Tl2SrO2 (space group R-3m) by r2SCAN+rVV10 -> volume 20 Å³ per atom
RhGe32Si31 (space group P-43m) by r²SCAN -> volume 21 Å³ per atom
Ni4MgAs2 (space group P42/mnm) by r²SCAN -> volume 13 Å³ per atom
MnAs4 (space group C2/m) by r²SCAN -> volume 21 Å³ per atom
GaF3 (space group R-3c), spin-restricted by r²SCAN -> volume 12 Å³ per atom [measured: GaF3 (R-3c): volume 11.77 Å³/atom (293 K, diffraction)]
Pd2Fe3 (space group I4/mmm) by r²SCAN -> volume 13 Å³ per atom
NaGaP (space group C2/m) by r2SCAN+rVV10 -> volume 21 Å³ per atom
Zn8Mg24Te31S (space group R3m) by HSEsol -> volume 31 Å³ per atom
Ag8PdIn7Te8Se8 (space group C2) by r2SCAN+rVV10 -> volume 30 Å³ per atom
Sc5TeSe4 (space group Immm) by r²SCAN -> volume 21 Å³ per atom
calcite-type GaBO3 by HSE06 -> volume 9 Å³ per atom [measured: volume 8.53 Å³/atom (100 K, diffraction)]
Zn4TeSe2S (space group I-42m) by HSE06 -> volume 24 Å³ per atom
NbPd6Al (space group P4/mmm) by r²SCAN -> volume 15 Å³ per atom
nevskite (BiSe) by r2SCAN+D4 -> volume 30 Å³ per atom [measured: BiSe (Fm-3m): volume 26.87 Å³/atom (diffraction)]
Pt3SrO6 (space group Cmmm) by r²SCAN -> volume 12 Å³ per atom
VZrGe (space group I4/mmm) by PBEsol -> volume 16 Å³ per atom
Cu7Si (space group Fm-3m) by r²SCAN -> volume 12 Å³ per atom
MgB2C2 (space group Pnnm) by r2SCAN+rVV10 -> volume 9 Å³ per atom
RuNi2Sc8 (space group C2/m) by r²SCAN -> volume 20 Å³ per atom
Ta8RbCs15I48 (space group F-43m) by r2SCAN+rVV10 -> volume 42 Å³ per atom
Pd7CdAs2 (space group I4/mmm) by r²SCAN -> volume 16 Å³ per atom
spinel In2ZnO4 by r²SCAN -> volume 13 Å³ per atom
Si2CN4 (space group Aea2) by HSE06 -> volume 13 Å³ per atom
In2Ti2O7 (space group C2/m) by r²SCAN -> volume 14 Å³ per atom
TiPdSi (space group Pnma) by r²SCAN -> volume 15 Å³ per atom
AgNi2La2 (space group Cmmm) by r²SCAN -> volume 22 Å³ per atom
Ga9Mn3Si (space group P63/mmc) by r²SCAN -> volume 15 Å³ per atom
LiTa3O8 (space group Cmmm) by HSE06 -> volume 11 Å³ per atom [measured: LiTa3O8 (C2/c): volume 11.41 Å³/atom (diffraction)]
brookite (TiO2) by r2SCAN+rVV10 -> volume 11 Å³ per atom [measured: volume 10.72 Å³/atom (diffraction)]
In8AuAs7S32 (space group P1) by r2SCAN+rVV10 -> volume 25 Å³ per atom
AlCdPSe (space group R3m) by r²SCAN -> volume 24 Å³ per atom
CaSiN2 (space group I-42d), spin-restricted by r²SCAN -> volume 12 Å³ per atom [measured: CaSiN2 (Pbca): volume 12.11 Å³/atom (150 K, diffraction)]